Computed values

- B$_{2}$NP (space group R3m): HSE06 calculated smallest direct gap 2.384 eV
- SnGe$_{3}$Si$_{6}$ (space group R3m): r²SCAN0 calculated smallest direct gap 1.690 eV
- Sn$_{3}$Ge$_{2}$SiN$_{8}$ (space group R3m), at 1.5 GPa: HSE12 calculated smallest direct gap 2.401 eV
- Li2Ga2SSe3 (space group C2): HSEsol calculated smallest direct gap 3.401 eV, directionally averaged hole effective mass (harmonic mean) 0.480 m0
- LuRbS$_{2}$ (space group P6$_{3}$/mmc): rev-vdW-DF2 calculated smallest direct gap 2.905 eV
- In3GaN4 (space group P-4m2): r2SCAN calculated smallest direct gap 0.195 eV
- Ga$_{4}$HgSb$_{4}$S (space group R3m): PBE0 calculated smallest direct gap 1.078 eV
- GeNH$_{6}$F (space group R3m): r²SCAN+D3(BJ)+SOC calculated smallest direct gap 5.333 eV
- Mg$_{6}$GeO$_{8}$ (space group Fm$\bar{3}$m), -1.5% biaxial strain in the (001) plane: r2SCAN calculated smallest direct gap 5.240 eV
- Cu2CdSnS2Te2 (space group Fmm2), at 1 GPa: HSE12s calculated smallest direct gap 0.658 eV
- RbYS2 (space group P-3m1): MS2 calculated smallest direct gap 3.256 eV
- ZnPbBaO$_{2}$Br$_{2}$ (space group Cm): HSE06 calculated smallest direct gap 3.935 eV
- Cd$_{7}$MgSSe$_{7}$ (space group P3m1): r²SCAN+rVV10 calculated smallest direct gap 1.213 eV
- V$_{2}$ZnO$_{6}$ (space group Amm2), +2% biaxial strain in the (001) plane: DD-r²SCANH calculated smallest direct gap 4.667 eV [measured: unstrained V2ZnO6 (C2/m): smallest direct gap 2.6 eV (powder, diffuse reflectance)]
- AuYBaTe$_{3}$ (space group P2$_{1}$/m): HSE06 calculated smallest direct gap 1.008 eV
- tetragonal WO$_{3}$ (space group P4/nmm), +1.5% shear strain between [001] and [110]: GW (G0W0 from PBE) calculated smallest direct gap 1.586 eV [measured: unstrained WO3 (P21/c): smallest direct gap 3.5 eV (direct optical gap, photoelectrochemical)]